Computed values

Within PBEsol, Sc2InAl2N5 (C2/m) is found to have an a-axis length of 10.12 Å, a unit cell dimension b of 3.101 Å, a unit cell dimension c of 7.606 Å, a mass per unit volume of 5.258 g cm⁻³, a mean nearest-neighbour (NN) spacing of 2.100 Å and an angle β between the conventional lattice vectors a and c of 119.5 deg.
Within PBEsol, Cs2CoSe2 (Ibam) (remark: not the ground state) is found to have an a-axis length of 7.343 Å, a unit cell dimension b of 14.13 Å, a unit cell dimension c of 6.422 Å, a mass per unit volume of 4.811 g cm⁻³ and a mean nearest-neighbour (NN) spacing of 2.845 Å.
Within PBEsol, WC-type tantalum mononitride (at 6 GPa) is found to have an a-axis length of 2.910 Å, a unit cell dimension c of 2.860 Å, a mass per unit volume of 15.44 g cm⁻³, a mean nearest-neighbour (NN) spacing of 2.206 Å, a d_min(Ta–first shell) of 2.206 Å and a longest Ta bond length in the first coordination shell of 2.206 Å. Experimentally, TaN (WC type, P-6m2) at ambient pressure has a = 2.936, c = 2.886 Å. Experimentally, TaN (hexagonal, P-62m) at ambient pressure has a density of 14.1 g/cm³ (directly measured, not X-ray density).
tetragonal zirconium oxysulfide (P4/nmm) (-1.2% biaxial strain in the (110) plane) was studied in r²SCAN, where its a-axis length equals 3.595 Å, its unit cell dimension c equals 6.300 Å, its mass per unit volume equals 5.683 g cm⁻³, its mean nearest-neighbour (NN) spacing equals 2.362 Å, its d_min(S–first shell) equals 2.718 Å and its longest S bond length in the first coordination shell equals 3.034 Å. In experiments on unstrained ZrOS (phase not stated), the density is 4.87 g/cm³.
In2Ga2P3Sb (Amm2) was studied in PBEsol, where its a-axis length equals 4.085 Å, its unit cell dimension b equals 8.261 Å, its unit cell dimension c equals 11.72 Å, its mass per unit volume equals 4.902 g cm⁻³, its mean nearest-neighbour (NN) spacing equals 2.463 Å and its d_min(P–first shell) equals 2.397 Å.
Within r²SCAN, Ge2SeTe (Cm) (-2% biaxial strain in the (010) plane) is found to have an a-axis length of 7.503 Å, a unit cell dimension b of 4.101 Å, a unit cell dimension c of 6.850 Å, a mass per unit volume of 5.834 g cm⁻³, a mean nearest-neighbour (NN) spacing of 2.650 Å and a d_min(Se–first shell) of 2.584 Å.
La2V2O9 (C2/m) (at 2.5 GPa) was studied in PBEsol, where its a-axis length equals 14.84 Å, its unit cell dimension b equals 3.697 Å, its unit cell dimension c equals 6.350 Å, its mass per unit volume equals 5.214 g cm⁻³, its mean nearest-neighbour (NN) spacing equals 1.906 Å and its d_min(La–first shell) equals 2.259 Å.
Sn3N4 (P31c) was studied in PBEsol, where its a-axis length equals 9.107 Å, its unit cell dimension c equals 6.591 Å, its mass per unit volume equals 5.783 g cm⁻³, its mean nearest-neighbour (NN) spacing equals 2.030 Å and its shortest Sn–X distance (X any atom) equals 2.025 Å. When Sn3N4 (γ, spinel, Fd-3m) is measured, the density is 7.42 g/cm³.
LaRh2As2 (P4/nmm) (-1.5% biaxial strain in the (001) plane) was studied in r²SCAN, where its a-axis length equals 4.261 Å, its unit cell dimension c equals 10.11 Å, its mass per unit volume equals 8.950 g cm⁻³, its mean nearest-neighbour (NN) spacing equals 2.628 Å, its d_min(As–first shell) equals 2.450 Å and its longest As bond length in the first coordination shell equals 2.539 Å. Experimentally, unstrained LaRh2As2 (CaBe2Ge2-type tetragonal, P4/nmm) has a = 4.314, c = 9.88 Å (300 K, x-ray diffraction).
Within rev-vdW-DF2, MoSeTe (P3m1) (+0.75% biaxial strain in the (0001) plane) is found to have an a-axis length of 3.449 Å, a unit cell dimension c of 27.05 Å, a mass per unit volume of 7.213 g cm⁻³, a mean nearest-neighbour (NN) spacing of 2.632 Å, a d_min(Te–first shell) of 2.721 Å and a longest Te bond length in the first coordination shell of 2.732 Å.
Within PBE+U, Cr3Ag4CdO8 (R-3m) is found to have an a-axis length of 6.243 Å and a unit cell dimension c of 17.37 Å.
Pt2Ru2GeSi3 (Pm) (-3% biaxial strain in the (001) plane) was studied in r²SCAN, where its a-axis length equals 5.499 Å, its unit cell dimension b equals 3.104 Å, its unit cell dimension c equals 6.564 Å, its mass per unit volume equals 11.10 g cm⁻³, its mean nearest-neighbour (NN) spacing equals 2.403 Å and its d_min(Si–first shell) equals 2.375 Å.
Within PBEsol, tetragonal barium peroxide is found to have an a-axis length of 3.790 Å, a mass per unit volume of 5.755 g cm⁻³ and a mean nearest-neighbour (NN) spacing of 1.873 Å. Measurements on BaO2 (I4/mmm) find a = 3.802, c = 6.779 Å (diffraction) and a density of 5.43 g/cm³ (tetragonal).
Within PBEsol, Sr2Mn2O5 (Pbam) (no spin) is found to have an a-axis length of 5.344 Å, a unit cell dimension b of 10.49 Å, a unit cell dimension c of 3.762 Å, a mass per unit volume of 5.749 g cm⁻³ and a mean nearest-neighbour (NN) spacing of 2.012 Å. As measured, Sr2Mn2O5 (Pbam) has a = 5.523, b = 10.761, c = 3.811 Å (diffraction, on the paper's own axes).
Cs2LiInCl6 (P4/mmm) (+1.6% biaxial strain in the (001) plane) was studied in PBEsol, where its a-axis length equals 5.223 Å, its unit cell dimension c equals 10.41 Å, its mass per unit volume equals 3.511 g cm⁻³, its mean nearest-neighbour (NN) spacing equals 2.710 Å, its d_min(In–first shell) equals 2.392 Å and its longest In bond length in the first coordination shell equals 2.611 Å.
Within PBE, InGaO3 (R-3c) is found to have an a-axis length of 5.390 Å, a unit cell dimension c of 13.41 Å, a mass per unit volume of 6.869 g cm⁻³ and a mean nearest-neighbour (NN) spacing of 2.025 Å.